First-principles data

With DFT-r2SCAN, we obtain for WC-type ZrS in P-6m2 (remark: without LO-TO splitting) a top zone-centre optical mode of 322 cm⁻¹.
Calculations on HfTi2GeO8 in C2/m with DFT-PBEsol (remark: without LO-TO splitting) yield a top zone-centre optical mode of 798 cm⁻¹.
With PET-OMAD-S (machine-learned potential), we obtain for InGa2AlAs4 in Pmm2 (-0.8% biaxial strain in the (001) plane) (remark: without LO-TO splitting) a top zone-centre optical mode of 364 cm⁻¹.
Calculations on CaZn5Te6 in P3m1 with MACE-MPA-0 (machine-learned potential) (remark: without LO-TO splitting) yield a top zone-centre optical mode of 226 cm⁻¹.
With PET-MAD-S 1.6 (machine-learned potential), we obtain for SrPb3Se4 in Cmmm (remark: without LO-TO splitting) a top zone-centre optical mode of 149 cm⁻¹.
Calculations on ZrPtGa in P63/mmc with DFT-PBEsol (remark: without LO-TO splitting) yield a top zone-centre optical mode of 261 cm⁻¹.
With PET-OMat-S (machine-learned potential), we obtain for Mg2Sc2MoWO8 in C2/m (ε_[010] = +1.5%, uniaxial) (remark: not the ground state; doubtful: it relaxed to a cell whose proportions differ from the given one's by over 8%; without LO-TO splitting) a top zone-centre optical mode of 585 cm⁻¹.
With PET-OMat-S (machine-learned potential), we obtain for In3AlPAs3 in Pmm2 (at a pressure of 2 GPa) (remark: without LO-TO splitting) a top zone-centre optical mode of 380 cm⁻¹.
Calculations on Al2In2PAsSb2 in Cm (ε_[100] = -1.5%, uniaxial) with DFT-PBEsol (remark: without LO-TO splitting) yield a top zone-centre optical mode of 355 cm⁻¹.
Calculations on TaMo3S4Se2Te2 in P3m1 with rVV10 (remark: without LO-TO splitting) yield a top zone-centre optical mode of 413 cm⁻¹.
With AM05+SOC, we obtain for RuAl2 in I4/mmm (ε_[001] = +0.75%, uniaxial) (remark: without LO-TO splitting) a top zone-centre optical mode of 449 cm⁻¹.
Calculations on Li5GaO4 in P2/m with DFT-PBEsol (remark: without LO-TO splitting) yield a top zone-centre optical mode of 667 cm⁻¹.
Calculations on Ti3Zn2In in Cmmm with DFT-HSE06 (remark: without LO-TO splitting) yield a top zone-centre optical mode of 259 cm⁻¹.
Calculations on LuO3 in Cmcm (+1% (001) biaxial strain) with DFT-PBEsol (remark: without LO-TO splitting) yield a top zone-centre optical mode of 1169 cm⁻¹.
With DFT-r2SCAN, we obtain for orthorhombic WP2 (+1% (001) biaxial strain) (remark: without LO-TO splitting) a top zone-centre optical mode of 539 cm⁻¹. In experiments on unstrained WP2 (Cmc21), the highest zone-centre phonon is 550 cm⁻¹ (single crystal, Raman scattering).
With DFT-PBEsol, we obtain for ScInY2N4 in C2/m (remark: without LO-TO splitting) a top zone-centre optical mode of 569 cm⁻¹.
With DFT-HSE06, we obtain for Sc3Zn2Ga in P-3m1 (biaxially strained by +1.6% in the (0001) plane, cell otherwise fixed) (remark: without LO-TO splitting) a top zone-centre optical mode of 230 cm⁻¹.
With DFT-PBEsol, we obtain for MgZn3Se2Te2 in Cm (remark: without LO-TO splitting) a top zone-centre optical mode of 280 cm⁻¹.
Calculations on B4P3N in Imm2 (+3% biaxial strain in the (010) plane) with rVV10 (remark: without LO-TO splitting) yield a top zone-centre optical mode of 985 cm⁻¹.
Calculations on Ga3BP4 in P-4m2 (+1.5% biaxial strain in the (001) plane) with DFT-HSE06 (remark: without LO-TO splitting) yield a top zone-centre optical mode of 650 cm⁻¹.
With DFT-PBEsol, we obtain for Sn3Si7 in I-4m2 (-1.5% (001) biaxial strain) (remark: without LO-TO splitting) a top zone-centre optical mode of 470 cm⁻¹.
Calculations on TaNiAl in Imma with HSEsol (remark: without LO-TO splitting) yield a top zone-centre optical mode of 537 cm⁻¹.
With DFT-PBEsol, we obtain for CsK3Au2P2 in Pm (remark: without LO-TO splitting) a top zone-centre optical mode of 316 cm⁻¹.
Calculations on SrCu2Se2 in P-3m1 with DFT-r2SCAN (remark: without LO-TO splitting) yield a top zone-centre optical mode of 187 cm⁻¹.
With PET-OMAD-S (machine-learned potential), we obtain for CoCN2 in P63/mmc (-3% (0001) biaxial strain) (remark: without LO-TO splitting) a top zone-centre optical mode of 1896 cm⁻¹.
With rVV10, we obtain for H5NF2 in Imm2 (remark: without LO-TO splitting) a top zone-centre optical mode of 3290 cm⁻¹.
Calculations on antifluorite Mg2C (biaxially strained by +2.25% in the (110) plane, cell otherwise fixed) with DFT (LDA) (remark: without LO-TO splitting) yield a top zone-centre optical mode of 407 cm⁻¹.
With DFT-r2SCAN, we obtain for PtZn2 in P-3m1 (remark: without LO-TO splitting) a top zone-centre optical mode of 206 cm⁻¹.
Calculations on Pt5Cd in C2/m with DFT-r2SCAN (remark: without LO-TO splitting) yield a top zone-centre optical mode of 198 cm⁻¹.
With DFT-PBEsol, we obtain for Sc6Ag4AlIn in I4/mmm (remark: without LO-TO splitting) a top zone-centre optical mode of 275 cm⁻¹.
With SevenNet-l3i5 (machine-learned potential), we obtain for YScCuIn in F-43m (remark: without LO-TO splitting) a top zone-centre optical mode of 152 cm⁻¹.
With HISS, we obtain for WMoC2 in Pmm2 (remark: without LO-TO splitting) a top zone-centre optical mode of 723 cm⁻¹.